## cobalt nickel silicide (CoNi₅Si₆) in Pmm2
PBEsol results
bulk modulus B: 191 GPa

## BeLiNaGeSe₄ in I4̄, ε = +1% along [001], all other strain components zero
HSE06 results
computed VBM–CBM gap: 3.12 eV

## C₁₄H₁₀N₄O₄ in P1̄, external pressure of 1.5 GPa
HSE06+D3 results
computed VBM–CBM gap: 4.19 eV

## PtNO₂F₆ in Cmmm, external pressure of 8 GPa
TM results
magnetic moment: 0.10 μ_B/atom

## magnesium hafnium nitride (MgHf₄N₅) in Immm, constrained to the MgTi₄N₅ lattice
rev-vdW-DF2 results
computed VBM–CBM gap: 0.00 eV

## HgPb₃Se₂Te₂ in R3̄m
r²SCAN results
harmonic mean of the directional hole effective masses: 0.945 m₀

## Sb₂S₃ (antimony trisulfide) in R3̄c
r2SCAN+rVV10 results
computed VBM–CBM gap: 1.16 eV
measured: Sb2S3 (orthorhombic stibnite, Pnma): band gap = 1.7 eV (single crystal, optical absorption)

## MgC₂ (magnesium acetylide) in P4₂/mnm, biaxially strained by +3% in the (100) plane, cell otherwise fixed
HSE06 results
electron effective mass m*: 0.44 m₀

## FeNaAs₂O₆ in R3
r²SCAN results
remark: not the ground state
formation energy from the elements: -1.48 eV atom⁻¹

## titanium hafnium niobium oxide (TiHf₂NbO₈) in Cm, -2.4% strain applied along the [001] axis
r²SCAN results
unit cell dimension a: 10.96 Å
b-axis lattice constant: 3.951 Å
c-axis lattice parameter: 7.688 Å
density ρ: 6.654 g/cm³
average nearest-neighbour interatomic distance: 1.990 Å
d_min(Nb–first shell): 1.954 Å

## W₃CAs in Cmcm
HSE06 results
cell volume per atom: 13.5 Å3/atom

## VNi₇ intermetallic in Fm3̄m, +3% (001) biaxial strain
PBEsol results
cell volume per atom: 10.8 Å3/atom